formula  space group  system  functional  remark  result  lab value
TaW$_2$MoN$_4$  P3m1  -  WC  -  electronic density of states near the Fermi level (within about 0.2 eV) 0.325 states/eV per atom  -
2H-gallium(III) phosphide  -  neutral H in an interstitial position, 36-atom supercell  DFT-PBE  -  largest displacement of a host atom 0.742 Å  -
SnO  -  neutral Sn vacancy in a sheet, 36-atom cell  DFT-PBEsol  -  theoretical largest energy gap near the Fermi level 2.845 eV; theoretical gap between the highest occupied and lowest unoccupied levels 0.000 eV  -
Ge11Si  P3m1  -  PBE0  -  theoretical largest energy gap near the Fermi level 0.883 eV; theoretical gap between the highest occupied and lowest unoccupied levels 0.883 eV  -
FeCoMn$_2$  F-43m  -  DFT-PBE  -  electronic density of states near the Fermi level (within about 0.2 eV) 1.022 states/eV per atom; average Fermi velocity 1.838 10⁵ m/s; spin polarisation near the Fermi level 66.55 %; maximum site-projected spin moment 2.583 Bohr magnetons  -
(100) Al$_2$GaAs$_3$ surface  I-4m2  6.0 Å thick film  TPSS  -  theoretical E$_g$ 0.29 eV  -
(11-20) CdZn$_2$SSe$_2$ surface  P3m1  4.0 Å thick film  PBEsol+D3  doubtful: it includes the strain energy of another functional's geometry  specific surface energy 0.60 J m⁻²  -
3R-tungsten disulphide  R3m  nanosheet, number of layers: 4  LDA+SOC  -  theoretical E$_g$ 0.81 eV  WS2 (R3m): optical gap 1.95 eV (film, 1 layer, 295 K, micro-photoluminescence peak)
TaMoS4  C2/m  -  PBE+D3(BJ)  -  lattice constant a 24.49 Å; b 3.234 Å; cell parameter along the c axis 5.607 Å; mass density 6.221 g/cm3; mean NN distance 2.422 Å; angle between the a and c axes of the conventional cell 103.1 degrees  -
TaNbWC$_3$  I4mm  -  DFT (LDA)  -  theoretical E$_g$ 0.00 eV  -
Li$_2$SbNbO$_6$  R3  neutral Nb monovacancy, 40-atom supercell  DFT-PBEsol  -  net spin magnetisation per cell 5.001 Bohr magnetons; maximum site-projected spin moment 0.546 Bohr magnetons  -
HfTiNi$_2$Sn$_2$  Pmn2$_1$  substitutional As on the Sn site (next to 4 Hf, 4 Ni and 2 Ti), substitution level 1/8  DFT (LDA)  doubtful: it includes the strain energy of another functional's geometry  substitution energy -0.26 eV  -